Calculated properties

monoclinic Ga2B4N3P3 (Cm, monoclinic) by PBE+D4 -> calculated band gap 0.00 eV
tetragonal gold monobromide (P42/ncm, tetragonal), uniaxial strain ∥ [100]: -2% by HSE06@PBE -> calculated band gap 2.38 eV
trigonal ordered Ti0.5Zr0.5S2 (P-3m1, trigonal) by PW91 -> calculated band gap 0.24 eV
rhombohedral CuZnSn2O6 (R3, rhombohedral), under an applied pressure of 8 GPa by HSE -> calculated band gap 0.00 eV
trigonal ordered Ga0.5Al0.5N (P3m1, trigonal), uniaxial strain ∥ [0001]: -1% by HSE06@PBE -> calculated band gap 4.20 eV
LaLuAl2O6 (R32) by GGA-PBEsol -> calculated band gap 4.83 eV
tetragonal Cd2HgSe3 (I-4m2, tetragonal), constrained to the Cd2HgS3 lattice by PBE+D3(BJ) -> calculated band gap 0.22 eV
SnGe4Si (C2), +3.6% shear strain between [100] and [010] by HSE06@PBE -> calculated band gap 0.63 eV
Pb2SrIrO6 (Fm-3m), at 3 GPa by GGA-PBEsol -> calculated band gap 0.00 eV
PtPdS4, 2D form, in-plane ε_xx = ε_yy = +1.5% by PBE0@PBE -> calculated band gap 2.37 eV
GeSiO4 (Cmmm) by GW (G0W0 from LDA) -> calculated band gap 5.02 eV
monoclinic ordered In0.8Al0.2As (Cm, monoclinic), +3% [010] uniaxial strain, lateral dimensions fixed by GGA-PBEsol -> calculated band gap 0.00 eV
orthorhombic ordered Hg0.5Cd0.5Se0.5Te0.5 (Pmm2, orthorhombic) by DFT-LDA -> calculated band gap 0.00 eV
cubic perovskite PbSnO3 (Pm-3m) by GGA-PBEsol -> calculated band gap 0.92 eV; vs lab value: PbSnO3 (Fd-3m): band gap = 2.8 eV (powder, UV-vis diffuse reflectance)
β-yttrium pyrosilicate (C2/m, monoclinic), uniaxial strain ∥ [010]: +0.5% by GGA-PBEsol -> calculated band gap 4.81 eV
trigonal Co2NiSi6 (P-3m1, trigonal), -1.5% biaxial strain in (0001), no Poisson relaxation by GGA-PBE -> calculated band gap 0.00 eV
rhombohedral ordered In0.5Al1.5O3 (R3, rhombohedral) by r²SCAN -> calculated band gap 4.43 eV
trigonal ordered ZnS0.5Se0.5 (P3m1, trigonal) by GGA-PBE -> calculated band gap 1.38 eV
triclinic sodium manganese dioxide (P-1, triclinic) by PBE+U -> calculated band gap 2.42 eV
tetragonal ZrTaCu2 (P4mm, tetragonal) by DFT-LDA -> calculated band gap 0.00 eV
orthorhombic ordered PbZr0.5Ti0.5O3 (Pmm2, orthorhombic) by GGA-PBE -> calculated band gap 2.24 eV
tetragonal ZnCdAl (P4mm, tetragonal), uniaxial strain ∥ [110]: -3% by PBE+D3(BJ) -> calculated band gap 0.00 eV
trigonal Cd3Zn3Se2Te4 (P3m1, trigonal), +3% [1-100] uniaxial strain, lateral dimensions fixed by HSE06@PBE -> calculated band gap 0.76 eV
monoclinic H2CdGeO4 (Pm, monoclinic), +1% biaxial strain in (001), no Poisson relaxation by HSE06@PBE -> calculated band gap 2.88 eV
orthorhombic PbSnTe2 (Pmma, orthorhombic) by GGA-PBE -> calculated band gap 0.00 eV
cubic KBiTi2O6 (Fm-3m, cubic), under an applied pressure of 6 GPa by GLLB-SC -> calculated band gap 3.98 eV; vs lab value: K0.5Bi0.5TiO3 (alloy, P4mm) at ambient pressure: optical gap = 3.01 eV (ceramic, direct, (αhν)^2 plot, UV-visible Tauc plot)
rhombohedral In6WO12 (R-3, rhombohedral), -0.75% (0001) biaxial strain by HSE06@PBE -> calculated band gap 3.77 eV
rhombohedral Ti3WCo8 (R3m, rhombohedral) by revPBE -> calculated band gap 0.00 eV
Zr4CN3 (Cmmm) by RPBE -> calculated band gap 0.00 eV
trigonal In3AlGa2P6 (P31m, trigonal), +2% (0001) biaxial strain by optB86b-vdW -> calculated band gap 0.83 eV
tetragonal Sn2BiTaO6 (I4/m, tetragonal) by HSE06@PBE -> calculated band gap 2.02 eV
monoclinic barium dititanate (C2/m, monoclinic), -3% (001) biaxial strain by r²SCAN -> calculated band gap 2.30 eV; vs lab value: BaTi2O5 (C2): optical gap = 3.4 eV (roughly, at an unstated temperature, from the optical absorption edge, on a single crystal)